Computed values

According to DFT (r2SCAN), a neutral aluminum vacancy in Ga2Al2SiO8 (C2/m, no. 12) (26-atom cell, from the pure elements) (remark: doubtful: it includes the strain energy of another functional's geometry) has an E_form of 13.27 eV.
At the PBE+D3(BJ) level, a 2D slab of gallium(II) sulfide (GaS) (R-3m, no. 166) (1 layer) shows a cleavage energy Ecl of 0.30 J m⁻².
According to HSE06@PBE, neutral indium on the gallium site (6-fold site) in InGaO3 (Cm, no. 8) (30-atom cell) has a calculated widest DOS gap near the Fermi level EF of 3.069 eV and a calculated E_gap (HOMO-LUMO) of 3.069 eV. Experimentally, undoped InGaO3 (β-Ga2O3 type, C2/m) has a band gap of 3.3 eV (approximate).
According to hybrid DFT (HSE06), NaLiS (F-43m) has a calculated energy band gap of 4.11 eV.
According to DFT (PBE), the (100) face of marcasite-type iron diselenide (9.4 Å film) (remark: doubtful) has an electron work function of 4.45 eV.
According to DFT (r2SCAN), LaIrGe (I41md, no. 109) has a mean density of states in a window of roughly ±0.4 eV centred on EF of 0.583 states/eV per atom.
At the HSE06@PBE level, K2TaNbO6 (Fm-3m, no. 225) shows a calculated widest DOS gap near the Fermi level EF of 3.644 eV and a calculated E_gap (HOMO-LUMO) of 3.644 eV. In experiments on KTa0.5Nb0.5O3 (alloy), the band gap is 3.6 eV.
At the DFT (PBEsol) level, a 2D slab of CrNbS4 shows a mean density of states in a window of roughly ±0.4 eV centred on EF of 0.474 states/eV per atom, a spin polarisation near the Fermi level of 21.79 % and a highest spin magnetic moment among all atomic sites of 2.108 μB.
According to MACE-MPA-0 (machine-learned potential), YLuS3 (R32, no. 155) has a formation energy from the elements of -2.07 eV/atom.
According to DFT (PBEsol), neutral nickel on the silicon site (next to 1 Co and 3 Ni) in CoNiSi4 (P-1, no. 2) (36-atom cell) has an average outward displacement of the defect's nearest neighbors of 0.098 Å and a largest atomic shift in the host crystal of 0.111 Å.
According to LDA (VWN), a sheet of NbO2 (P63/mmc) (2 layers) has a mean density of states in a window of roughly ±0.2 eV centred on EF of 0.736 states/eV per atom.
At the DFT (PBEsol) level, a phosphorus-on-sulfur substitution (site 1 of 3) in a sheet of Ge2S3Se (16.7% P) shows a vertical height h between the lowest and highest atoms of 3.067 Å, a mean dopant–neighbour distance over the 3 closest atoms of 2.402 Å and a per-atom area change ΔA/A0 of -1.986 %.
According to DFT (PBEsol), Ga substituting for Si (site 3 of 11) in GeSi11 (Cm) (1 in 33) has a length of lattice vector a of 14.34 Å, a lattice parameter b of 3.837 Å, a unit-cell edge length c of 9.204 Å and a lattice volume change on a per-atom basis of 0.260 %.
According to DFT (PBEsol), Bi substituting for Ti in Mg2TiSiO6 (R3) (1 in 4) (remark: doubtful) has a substitution energy E_sub of 7.67 eV.
At the DFT (LDA) level, CsKNO8I (I-4m2, no. 119) shows a volume of 16.4 Å3/atom.
According to PET-OMAD-S (machine-learned potential), BiNbTe4 (Pmn21, no. 31) has a volume of 30.3 Å3/atom.
According to DFT (LDA), a neutral titanium vacancy in C54 titanium digermanide (36-atom cell) has an average outward displacement of the defect's nearest neighbors of -0.042 Å and a largest atomic shift in the host crystal of 0.120 Å.
According to DFT (PBE), an arsenic-on-selenium substitution (site 2 of 2) in SnSSe (C2, no. 5) (1 in 8) has a length of lattice vector a of 13.05 Å, a lattice parameter b of 7.622 Å, a unit-cell edge length c of 7.679 Å, a mean dopant–neighbour distance over the 3 closest atoms of 2.722 Å and a lattice volume change on a per-atom basis of 0.330 %.
According to DFT (PBEsol), 1T-tantalum disulfide has a mean density of states in a window of roughly ±0.2 eV centred on EF of 0.471 states/eV per atom and a mean Fermi velocity ⟨vF⟩ of 5.548 10⁵ m/s.
At the PBE+D3(BJ) level, NbW3Te8 (Pm, no. 6) shows a mean density of states in a window of roughly ±0.4 eV centred on EF of 0.306 states/eV per atom.
At the AM05 level, Au substituting for Pd in PdNiZn2 (Pmmm) (1 in 8) shows a mean density of states in a window of roughly ±0.4 eV centred on EF of 0.332 states/eV per atom.
At the DFT (PBE) level, the (11-20) surface of Cd2HgZn2S5 (R3m) (4.1 Å film) shows a conduction band minimum below the vacuum level of 3.98 eV.
At the DFT (LDA) level, a (10-10) film of NbN (about 8 Å thick, with Ta for the outermost Nb) shows a mean density of states in a window of roughly ±0.2 eV centred on EF of 0.477 states/eV per atom.
At the LAK level, the (001) face of KSbO2 (C2/c, no. 15) (11.5 Å film) shows an ionization potential of 4.63 eV.
According to rVV10, a (110)-oriented film of Co2Pd (about 7 Å thick ({100} on the underlying cubic axes), with Ag for the outermost Pd) has a calculated energy band gap of 0.00 eV.
At the DFT (r2SCAN) level, Ni2GeSi (P21/m, no. 11) shows a mean density of states in a window of roughly ±0.2 eV centred on EF of 0.296 states/eV per atom.
According to DFT (PBE), the (001) face of face-centered cubic magnesium (6.8 Å film) has a mean NN distance of 3.119 Å, a distance between the top and bottom atomic planes of the slab of 4.302 Å and a shortest nearest-neighbor distance of 3.119 Å.
At the SevenNet-0 (machine-learned potential) level, Fe3NiB4 (Pm) shows a G_Hill of 82.99 GPa, a modulus of elasticity (Hill average) of 224.3 GPa and a ν (Hill average) of 0.351.
According to optB88-vdW, a neutral O vacancy in ZnFe2O4 (I41/amd) (28-atom cell) (remark: doubtful: the moment doesn't fit the electron count, so bands are partly filled on this k-mesh) has a M_tot per cell of 0.734 μB and a highest spin magnetic moment among all atomic sites of 3.772 μB.
According to DFT (PBEsol), the (100) face of Hf2Zr3N5 (C2/m, no. 12) (4.6 Å film) has an electron work function of 3.97 eV.
At the PBE0@PBE level, a sheet of orthorhombic GeS (Pnma) (1 layer) shows an ionization potential of 5.66 eV. In the lab, GeS (orthorhombic (GeS-type, Pnma)) shows an ionisation energy of 5.7 eV (photoemission).
At the DFT (r2SCAN) level, the (001) face of TaAg (P4/nmm, no. 129) (6.0 Å film) shows an electron work function of 4.77 eV.